DFT results

compound	space group	system	theory	result	experimental value
SrAlSbTe4	C2/m	-	DFT-r2SCAN	net moment 0.0 μB/atom	-
Li5Fe2O7	Cc	-	r²SCAN+U	largest atomic moment 3.05 μB; magnetisation 0.00 T; lead of parallel spins over the best other order -44 meV per magnetic atom	-
LiMgH3	R3c	ion: Mg, by: vacancy, directions: 1	r²SCAN (on a learned potential's structures, which DFT didn't relax again where its forces were small, with any size correction from that potential's own relaxations)	migration barrier for Mg by vacancies 1.20 eV	-
trivanadium tetrasulfide	C2/m	-	r²SCAN+rVV10	density 4.07 g/cm³; energy above competing phases -40 meV/atom; cohesive energy 5.20 eV/atom; states at Fermi level 0.07 per eV per atom	-
iridium(III) bromide	R-3	-	r²SCAN+D4	volume 26 Å³/atom	IrBr3 (C2/m): volume 25.96 Å³/atom (diffraction)
La2Mn3P4	Ibam	-	DFT-r2SCAN	volume 20 Å³/atom	-
alpha-beryllium sulfate	-	-	DFT-r2SCAN	bulk modulus 36 GPa	-
Mn2O(SeO3)2	Cm	-	r²SCAN+U+rVV10	volume 13 Å³/atom	-